First-principles data

## alpha-USi2
r2SCANh results
formation energy: -0.56 eV/atom
experiment: formation enthalpy = -131 kJ/mol, or -0.451 eV/atom (direct-reaction calorimetry)

## P2Se5 (space group P21/c)
vdW-DF-cx results
lattice constant a: 6.877 Å
lattice constant b: 19.879 Å
lattice constant c: 5.531 Å
cell angle β: 113.15 degrees

## ferroelectric LiTaO3
GGA-PBEsol results
volume: 10.5 Å³/atom
experiment: volume = 10.56 Å³/atom (diffraction)

## chalcopyrite AgGaS2 (space group I-42d), on the r2SCAN structure
G₀W₀@r2SCAN results
calculated least direct gap: 2.42 eV
experiment: band gap = 2.75 eV (298 K)

## dhcp La
RPBE results
bulk modulus: 23 GPa
experiment: bulk modulus = 26.6 GPa (298 K)

## Heusler Ni2HfGa
r²SCAN results
volume: 13.7 Å³/atom
experiment: volume = 13.81 Å³/atom (diffraction)

## A15 V3Ge (space group Pm-3n)
RPBE results
elastic constant C33: 240 GPa
elastic constant C44: 48.0 GPa
elastic constant C66: 48.0 GPa
experiment: C44 = 70.3 GPa (300 K)

## zircon GdVO4
PBE+U results
remark: in its own antiferromagnetic order
net magnetic moment: 0.00 μB/atom

## gamma'-MoC
r2SCAN+rVV10 results
volume: 10.4 Å³/atom

## LiCaAlF6 (LiCAF)
r²SCAN results
elastic constant C33: 112 GPa
elastic constant C44: 53.7 GPa
elastic constant C66: 39.2 GPa

## cadmium chloride (CdCl2) (space group R-3m)
r2SCAN0 results
volume: 26.2 Å³/atom
experiment: volume = 24.94 Å³/atom (diffraction)

## alpha-GeTe (space group R3m)
r²SCAN results
cohesive energy: 3.10 eV per atom
experiment: cohesive energy = 3.05 eV per atom (heats of formation)